Simulation summary

r2SCAN+rVV10 run on chalcopyrite ZnSiAs2 in I-42d finished: lattice thermal conductivity in its best direction at 300 K by the Boltzmann equation in r2SCAN = 23.52 W/(m K)
r²SCAN run on chalcopyrite zinc germanium arsenide, temperature: 300 finished: lattice thermal conductivity in its best direction at 300 K by the Boltzmann equation in r2SCAN = 20.08 W/(m K), mean lattice thermal conductivity with one isotope of each element at 300 K by the Boltzmann equation in r2SCAN = 20.18 W/(m K), share of the heat-carrying phonons' scattering that is by four-phonon collisions at 300 K by the Boltzmann equation in r2SCAN = 8.5 %, free path beyond which half of the heat is carried at 300 K by the Boltzmann equation in r2SCAN = 208.1 nm, lattice thermal conductivity along a at 300 K by the Boltzmann equation in r2SCAN = 19.31 W/(m K), lattice thermal conductivity along b at 300 K by the Boltzmann equation in r2SCAN = 19.31 W/(m K); vs experimental value: thermal conductivity 11 W/(m K) (300 K)
r²SCAN run on BaGa2As2 in P2/m finished: lattice thermal conductivity in its best direction at 300 K by the Boltzmann equation in r2SCAN = 3.94 W/(m K)
r²SCAN run on GaTiO3 in P-3 finished: lattice thermal conductivity in its best direction at 300 K by the Boltzmann equation in r2SCAN = 15.09 W/(m K)
r²SCAN run on Na3Zn2SbO6 in C2/m, temperature: 300 finished: lattice thermal conductivity in its best direction at 300 K by the Boltzmann equation in r2SCAN = 5.70 W/(m K), mean lattice thermal conductivity with one isotope of each element at 300 K by the Boltzmann equation in r2SCAN = 5.15 W/(m K), share of the heat-carrying phonons' scattering that is by four-phonon collisions at 300 K by the Boltzmann equation in r2SCAN = 8.4 %, free path beyond which half of the heat is carried at 300 K by the Boltzmann equation in r2SCAN = 24.4 nm, lattice thermal conductivity along a at 300 K by the Boltzmann equation in r2SCAN = 5.69 W/(m K), lattice thermal conductivity along b at 300 K by the Boltzmann equation in r2SCAN = 5.52 W/(m K)
r²SCAN run on CaAlO(BO3) in Ccc2 finished: lattice thermal conductivity in its best direction at 300 K by the Boltzmann equation in r2SCAN = 4.59 W/(m K)
r²SCAN run on Ca2ZnN2 in I4/mmm finished: lattice thermal conductivity in its best direction at 300 K by the Boltzmann equation in r2SCAN = 14.93 W/(m K)
r2SCAN+rVV10 run on SrPdTeO6 in P312 finished: lattice thermal conductivity in its best direction at 300 K by the Boltzmann equation in r2SCAN = 12.31 W/(m K)
r²SCAN run on BaMnTeO6 in P-31c, temperature: 300 (remark: without scattering by spins) finished: lattice thermal conductivity in its best direction at 300 K by the Boltzmann equation in r2SCAN = 8.97 W/(m K), mean lattice thermal conductivity with one isotope of each element at 300 K by the Boltzmann equation in r2SCAN = 7.50 W/(m K), lattice thermal conductivity along a at 300 K by the Boltzmann equation in r2SCAN = 8.97 W/(m K), lattice thermal conductivity along b at 300 K by the Boltzmann equation in r2SCAN = 8.97 W/(m K), lattice thermal conductivity along c at 300 K by the Boltzmann equation in r2SCAN = 4.32 W/(m K)
r²SCAN run on ZnAlSbTe in R3m finished: lattice thermal conductivity in its best direction at 300 K by the Boltzmann equation in r2SCAN = 16.11 W/(m K)
r²SCAN run on Li2Mg2Si5O13 in P-1 finished: lattice thermal conductivity in its best direction at 300 K by the Boltzmann equation in r2SCAN = 3.41 W/(m K)
r²SCAN run on LiSiBO4 in I-4 finished: lattice thermal conductivity in its best direction at 300 K by the Boltzmann equation in r2SCAN = 28.43 W/(m K)
r2SCAN+rVV10 run on Cu2Ga2Te3S in C2 finished: lattice thermal conductivity in its best direction at 300 K by the Boltzmann equation in r2SCAN = 8.38 W/(m K)
r²SCAN run on Be2TeS in I-42d finished: lattice thermal conductivity in its best direction at 300 K by the Boltzmann equation in r2SCAN = 34.63 W/(m K)
r²SCAN run on Ag2MgSiTe4 in I-42m finished: lattice thermal conductivity in its best direction at 300 K by the Boltzmann equation in r2SCAN = 1.32 W/(m K), mean lattice thermal conductivity with one isotope of each element at 300 K by the Boltzmann equation in r2SCAN = 1.22 W/(m K), share of the heat-carrying phonons' scattering that is by four-phonon collisions at 300 K by the Boltzmann equation in r2SCAN = 25.1 %, free path beyond which half of the heat is carried at 300 K by the Boltzmann equation in r2SCAN = 29.9 nm, lattice thermal conductivity along a at 300 K by the Boltzmann equation in r2SCAN = 1.32 W/(m K), lattice thermal conductivity along b at 300 K by the Boltzmann equation in r2SCAN = 1.32 W/(m K)
r²SCAN run on BeTe (beryllium telluride) in F-43m, temperature: 300 finished: lattice thermal conductivity in its best direction at 300 K by the Boltzmann equation in r2SCAN = 77.62 W/(m K), mean lattice thermal conductivity with one isotope of each element at 300 K by the Boltzmann equation in r2SCAN = 153.70 W/(m K), share of the heat-carrying phonons' scattering that is by four-phonon collisions in r2SCAN at 300 K = 10 %, free path beyond which half of the heat is carried at 300 K by the Boltzmann equation in r2SCAN = 162.7 nm, lattice thermal conductivity along a at 300 K by the Boltzmann equation in r2SCAN = 77.62 W/(m K), lattice thermal conductivity along b at 300 K by the Boltzmann equation in r2SCAN = 77.62 W/(m K)